{"compound": "Tl2Ti4O9", "space_group": "C2/m", "expt.": "volume 13.78 Å³/atom (diffraction)", "method": "r²SCAN", "volume per atom [Å³ per atom]": 14}
{"compound": "C4Nb3Zr", "space_group": "No. 65", "method": "r²SCAN", "volume per atom [Å³ per atom]": 12}